Calculated properties

Formula & Symmetry & Functional & Result & experiment \\
\hline
Ca3AlP3 & Pnma & hybrid DFT (HSE06) & computed minimum vertical gap between the valence and conduction bands 1.54 eV & - \\
tetragonal SrCl$_2$ & P4/nmm & hybrid DFT (HSE06) & computed minimum vertical gap between the valence and conduction bands 5.93 eV & SrCl2 (Fm-3m): band gap 7.5 eV (Cl K and L2) \\
orthorhombic KTeF$_5$ & Pnma & hybrid DFT (HSE06) & computed minimum vertical gap between the valence and conduction bands 7.00 eV; computed E$_{gap}$ with SO coupling 6.81 eV & - \\
Th(NH2)N & P21 & hybrid DFT (HSE06) & computed minimum vertical gap between the valence and conduction bands 4.00 eV & - \\
orthorhombic NbO$_2$F & Pma2 & r2SCAN+D4 & computed minimum vertical gap between the valence and conduction bands 2.63 eV & NbO2F (alloy, Pm-3m): band gap 3.29 eV (UV-vis diffuse reflectance) \\
SrB4N4Te & P21/m & hybrid DFT (HSE06) & computed minimum vertical gap between the valence and conduction bands 2.21 eV & - \\
cubic MoSI & F$\bar{4}$3m & HSE06+D3 & computed minimum vertical gap between the valence and conduction bands 2.08 eV; theoretical density 6.47 g/cc; signed distance to the hull of all other phases (positive above) -42 meV atom⁻¹ & - \\
CsInZr2O6 & P-31m & hybrid DFT (HSE06) & computed minimum vertical gap between the valence and conduction bands 5.57 eV & - \\